{"formula": "InSbSTe2", "sg": "Cm, monoclinic", "xc": "PBEsol", "average volume per atom [Å3/atom]": 27.8}
{"formula": "β-Cr2N", "sg": "P-31m", "xc": "r2SCAN-L", "average volume per atom [Å3/atom]": 9.6, "observed": "volume = 9.97 Å³/atom (diffraction)"}
{"formula": "MgPt4Ag", "sg": "F-43m", "xc": "PET-OMat-S (machine-learned potential)", "average volume per atom [Å3/atom]": 17.5}
{"formula": "Mn3Fe3PtCo", "sg": "P4mm", "case": "+1.5% biaxial strain in the (001) plane", "xc": "SevenNet-l3i5 (machine-learned potential)", "average volume per atom [Å3/atom]": 11.9}
{"formula": "LaOs4As12", "sg": "Im-3, cubic", "case": "under uniaxial strain of -0.8% in the [111] direction", "xc": "PET-OMat-S (machine-learned potential)", "average volume per atom [Å3/atom]": 18.9}
{"formula": "Co2NiGa", "sg": "P4/mmm, tetragonal", "xc": "GAM", "average volume per atom [Å3/atom]": 11.7}
{"formula": "ZrPd3Te2Se6", "sg": "P1, triclinic", "xc": "r2SCAN", "average volume per atom [Å3/atom]": 23.7}
{"formula": "LaNi4In", "sg": "Cmmm, orthorhombic", "xc": "PET-OMat-S (machine-learned potential)", "average volume per atom [Å3/atom]": 16.1}
{"formula": "Ta7Ni", "sg": "Im-3m, cubic", "xc": "r2SCAN", "average volume per atom [Å3/atom]": 17.1}
{"formula": "BaZn2As2", "sg": "P-3m1, trigonal", "xc": "LDA", "average volume per atom [Å3/atom]": 22.9, "observed": "BaZn2As2 (Pnma): volume = 23.19 Å³/atom (diffraction)"}
{"formula": "Cr2TaNbC4", "sg": "Cmmm, orthorhombic", "xc": "PBEsol", "average volume per atom [Å3/atom]": 10.0}
{"formula": "CaInF6", "sg": "Fm-3m, cubic", "case": "+3% (001) biaxial strain", "xc": "PBEsol", "average volume per atom [Å3/atom]": 20.9}
{"formula": "SrMg2Ni", "sg": "Cmcm, orthorhombic", "xc": "BEEF-vdW", "average volume per atom [Å3/atom]": 24.6}
{"formula": "La2NiCuGe2", "sg": "P-6m2", "xc": "r2SCAN", "average volume per atom [Å3/atom]": 21.7}
{"formula": "CsTe", "sg": "P-62m, hexagonal", "case": "0.5 GPa", "xc": "PBEsol", "average volume per atom [Å3/atom]": 48.9}
{"formula": "BP", "sg": "P42/mnm", "xc": "r2SCAN", "average volume per atom [Å3/atom]": 12.3, "observed": "BP (F-43m): volume = 11.77 Å³/atom (diffraction)"}